| formula | symmetry | case | method | result | measured |
|---|---|---|---|---|---|
| Zr$_3$TiPb$_2$C$_2$ | P3m1 | - | DFT (r2SCAN) | resistivity ρ at 300 K 21.5 μΩ cm | - |
| NbH$_3$As$_2$O$_9$ | Cc | - | DFT (r2SCAN) | theoretical density 3.69 g/cm³; energy relative to the most stable decomposition products 28 meV/atom; cohesion energy 4.54 eV/atom | - |
| LiMo$_2$S$_4$ | I4$_1$22 | wavelength: 633, thickness: 10 | DFT (r2SCAN) | minimum plasma frequency over polarization directions 0.83 eV; middle principal plasma frequency normalised by the highest 1; 633 nm reflectivity 34 %; plasmonic FOM (−Re ε/Im ε) at 633 nm 0.00; CIELAB lightness 63; redness (a*) 1 | - |
| NaMoO$_3$ | Pnma | - | DFT (r2SCAN) | net spin moment 0.00 μ_B/atom | - |
| antimony selenobromide (SbSeBr) | Pnma | - | a calculation of effective masses (r2SCAN on HSE06's structure, without spin-orbit coupling) | average hole effective mass 2.80 m₀; conduction-band density of states effective mass 1.35 m₀; effective electron mass m$_n$* in the direction of lowest mass 0.24 m₀; heaviest principal electron mass 1.03 m₀; vertical energy gap from the conduction band edge to the next band up 0.09 eV; density of states effective mass of holes m$_{dh}$ 5.12 m₀ | - |
| L12 TiAl3 | Pm-3m | - | DFT (r2SCAN) | V/N 15.5 Å3/atom | - |
| platinum digermanide (PtGe$_2$) | Fm-3m | - | DFT (r2SCAN) | formation energy -0.27 eV/atom | - |
| CaTi$_3$Bi$_4$ | Fmmm | - | DFT (r2SCAN) | formation energy -0.47 eV/atom | - |
| K$_2$Na$_3$Au$_5$H$_{15}$ | Fmmm | - | DFT (r2SCAN) | calculated Kane energy E$_P$ of the lowest direct interband transition 5.82 eV | - |
| GaSeBr | P3m1 | - | HSE06+D3 | V/N 26.7 Å3/atom | - |
| columbite calcium metaniobate | - | - | DFT (r2SCAN) | V/N 12.6 Å3/atom | volume 12.41 Å³/atom (diffraction) |
| Rb$_4$CdSb$_2$ | R-3m | - | r2SCAN+rVV10 | net spin moment 0.00 μ_B/atom | - |